Simulation summary

At the BEEF-vdW level, wolframite-type magnesium tungstate [P2/c, No. 13] shows a bulk modulus B_0 of 129 GPa. As measured, MgWO4 (P2/c) has a bulk modulus of 144 GPa (single crystal, high-pressure single-crystal diffraction of Macavei and Schulz).